Simulation summary

MACE-MPA-0 (machine-learned potential) gives Pb11SnAu2Ni6 (Pm, #6) a volume of 23.2 Å³ per atom.
HSE06 predicts that AlCs2H4F (P4/mmm, #123) has a volume of 20.3 Å³ per atom.
HSE06 gives CaGe2O5 (P-1) a volume of 11.4 Å³ per atom. In the lab, CaGe2O5 (P-1) shows a volume of 11.35 Å³/atom (diffraction).
PBEsol predicts that Cd3PbSeTe3 (P3m1) has a volume of 35.1 Å³ per atom.
PBEsol gives ordered SrHf0.5Ti0.5O3 (Fm-3m, #225) (at 10 GPa) a volume of 12.2 Å³ per atom.
PBEsol gives ordered Sc2Ni3Si0.5Ge0.5 (P-3m1, #164) (under uniaxial strain of -1.6% in the [11-20] direction) a volume of 13.5 Å³ per atom.
PBEsol+D3(BJ) predicts that CS2 (carbon disulphide) (Pnma, #62) (at 1.5 GPa) has a volume of 20.7 Å³ per atom.
r²SCAN gives Ir3Si (I4/mcm) (-1% biaxial strain in the (110) plane) a volume of 13.6 Å³ per atom.
HSE06 predicts that GaAl4As5 (I-4m2) has a volume of 22.8 Å³ per atom.
r²SCAN predicts that YbLaSe2S (Cmc2_1, #36) (under uniaxial strain of +1.5% in the [010] direction) has a volume of 26.0 Å³ per atom.
vdW-DF3-opt2 predicts that Ca2SiO4 (I4/mmm) (at 16 GPa) has a volume of 9.8 Å³ per atom. In experiments on Ca2SiO4 (P21/c) at ambient pressure, the volume is 12.32 Å³/atom (diffraction).
rev-vdW-DF2 gives CaS2C2O6Br6 (R-3) a volume of 20.2 Å³ per atom.
PBEsol gives AlAuMg2Te4 (I-42m, #121) a volume of 31.3 Å³ per atom.
SevenNet-0 (machine-learned potential) predicts that VMnCsF6 (P-31c, #163) has a volume of 19.9 Å³ per atom.
WC predicts that antiperovskite Ba3SnO (Pm-3m) has a volume of 31.7 Å³ per atom. Measurements on it find a volume of 32.34 Å³/atom (diffraction).
TM gives InHg2CsTe4 (I222, #23) a volume of 38.9 Å³ per atom.